{"formula": "indium aluminum antimonide (InAlSb2)", "sg": "R3m, #160", "xc": "HLE17", "calculated direct gap Eg,dir [eV]": 0.334}
{"formula": "Cu2Al2S3Te", "sg": "C2, #5", "xc": "DSH", "calculated direct gap Eg,dir [eV]": 2.943}
{"formula": "3C-SiC", "case": "shear strain of +0.75% between the [110] and [001] directions", "xc": "DD-RSH-CAM", "calculated direct gap Eg,dir [eV]": 5.951, "expt.": "unstrained SiC (cubic, F-43m): smallest direct gap = 6.0 eV (300 K)"}
{"formula": "Cd5S2Se3", "sg": "I-4m2", "xc": "HISS", "calculated direct gap Eg,dir [eV]": 2.082}
{"formula": "InGaZnO4", "sg": "R3m", "xc": "PBEsol+D3(BJ)", "calculated direct gap Eg,dir [eV]": 1.151, "expt.": "InGaZnO4 (R-3m): band gap = 3.27 eV (powder, optical gap)"}
{"formula": "magnesium cadmium zinc oxide (Mg2CdZnO4)", "sg": "R-3m, #166", "case": "uniaxial strain ∥ [0001]: +2%", "xc": "DFT-r2SCAN", "calculated direct gap Eg,dir [eV]": 2.268}
{"formula": "wolframite-type ScTaO4", "sg": "P2/c, #13", "xc": "revPBE0+SOC", "calculated direct gap Eg,dir [eV]": 6.631}
{"formula": "YScGe2O7", "sg": "C2, #5", "xc": "r2SCAN0", "calculated direct gap Eg,dir [eV]": 7.064}
{"formula": "CaLaS2F", "sg": "P4/nmm, #129", "xc": "r2SCAN+SOC", "calculated direct gap Eg,dir [eV]": 0.533}
{"formula": "NaSr2LaSe4", "sg": "P2/m", "xc": "DFT-HSE06", "calculated direct gap Eg,dir [eV]": 2.274}
{"formula": "AsAt3", "sg": "R-3, #148", "case": "at 3 GPa", "xc": "B1WC", "calculated direct gap Eg,dir [eV]": 2.121}
{"formula": "Hg4Zn4S7Se", "sg": "P3m1, #156", "xc": "MN15", "calculated direct gap Eg,dir [eV]": 2.079}
{"formula": "Cs2Ca2AsSb", "sg": "P4mm", "xc": "mBEEF", "calculated direct gap Eg,dir [eV]": 2.267}
{"formula": "Ag2HgGeTe4", "sg": "I-42m, #121", "case": "(100) in-plane biaxial strain of +1%", "xc": "DFT-HSE06", "calculated direct gap Eg,dir [eV]": 0.213, "energy relative to the unstrained structure [meV atom⁻¹]": 1.084, "mean in-plane stress σ∥ (positive = tensile) [GPa]": 0.495}
{"formula": "In4SeS3", "sg": "Cm", "case": "+0.5% biaxial strain in the (100) plane", "xc": "HSE06+D3(BJ)", "calculated direct gap Eg,dir [eV]": 1.391, "energy relative to the unstrained structure [meV atom⁻¹]": 0.393, "mean in-plane stress σ∥ (positive = tensile) [GPa]": 0.474}
{"formula": "SO2", "sg": "Aea2", "case": "at 1 GPa", "xc": "rev-vdW-DF2", "calculated direct gap Eg,dir [eV]": 3.031}
{"formula": "SrMgZn2F8", "sg": "Cmmm", "xc": "B1WC", "calculated direct gap Eg,dir [eV]": 6.830}
{"formula": "MgGaTlSe2Te2", "sg": "C2", "xc": "r2SCANh", "calculated direct gap Eg,dir [eV]": 1.361}
{"formula": "AsF3", "sg": "Cmcm, #63", "xc": "HSE06+D3", "calculated direct gap Eg,dir [eV]": 5.797}
{"formula": "Ga7P3As2Sb2", "sg": "R3m, #160", "xc": "AK13", "calculated direct gap Eg,dir [eV]": 0.274}
{"formula": "InAlB2N4", "sg": "Pmm2, #25", "xc": "evGW@r2SCAN", "calculated direct gap Eg,dir [eV]": 4.035}
{"formula": "tin silicide (SnSi3)", "sg": "P-3m1, #164", "case": "at 3 GPa", "xc": "DFT-HSE06", "calculated direct gap Eg,dir [eV]": 0.712}
{"formula": "anatase-type SnO2", "sg": "I41/amd, #141", "xc": "r2SCAN50", "calculated direct gap Eg,dir [eV]": 7.560, "expt.": "SnO2 (P42/mnm): band gap = 3.6 eV (bulk)"}
{"formula": "tin germanide (SnGe)", "sg": "C2/m, #12", "case": "at 6 GPa", "xc": "DFT-r2SCAN", "calculated direct gap Eg,dir [eV]": 0.288}